Simulation summary

formula; space group; method; volume per atom [Å³ per atom]; measured
diamond cubic Si; Fd-3m; r²SCAN; 20; volume = 20.02 Å³/atom (300 K, diffraction)
cubic BaCaSn₂O₆; #225; MACE-MPA-0 (machine-learned potential); 14; -
rutile TiO2; P42/mnm; PET-OMAD-S+D3(BJ) (machine-learned potential); 10; volume = 10.39 Å³/atom (300 K, diffraction)
RuSi; R-3m; GGA-PBEsol; 12; -
monoclinic TaVO₅; #11; r²SCAN; 13; TaVO5 (Pnma): volume = 16.19 Å³/atom (diffraction)
monoclinic MgCdCaO₃; #12; SevenNet-0 (machine-learned potential); 15; -
monoclinic W₃NbC₃; #8; GGA-PBEsol; 11; -
monoclinic WMo₃TeS₇; #6; PBE+D3(BJ); 19; -
monoclinic Mg₂Cd₂HgTe₅; #5; GGA-PBEsol; 34; -
w-aluminum nitride; -; MACE-MPA-0 (machine-learned potential); 11; volume = 10.43 Å³/atom (diffraction)
cubic Ti₄Fe₃Co; #229; EAM (force field); 14; -
rhombohedral Lu₂AlGaO₆; #146; MACE-MPA-0 (machine-learned potential); 11; -
Cd4Se3S; P-43m; WC; 27; -
monoclinic RuNiSi₄; #12; GGA-PBEsol; 14; -
tetragonal BaCaHf₂O₆; #121; GGA-PBE; 14; -
Ti; Fm-3m; GGA-PBEsol; 17; Ti (P63/mmc): volume = 17.66 Å³/atom (diffraction)
K3MgCd2F9; P-3m1; r²SCAN; 15; -
CSi5; C2/m; GFN1-xTB (tight binding); 18; -
triclinic O₃I; #2; PBE+D3(BJ); 14; -
CeTe3; Cmcm; rev-vdW-DF2; 31; CeTe3 (Ama2): volume = 31.13 Å³/atom (diffraction)
3C-silicon carbide; -; GGA-PBEsol; 10; volume = 10.35 Å³/atom (diffraction)
CuAgCl2; P-4m2; GGA-PBE; 23; -
trigonal lanthanum yttrium oxide; #156; GGA-PBEsol; 15; -
orthorhombic TiW₂; #69; GGA-PBEsol; 16; -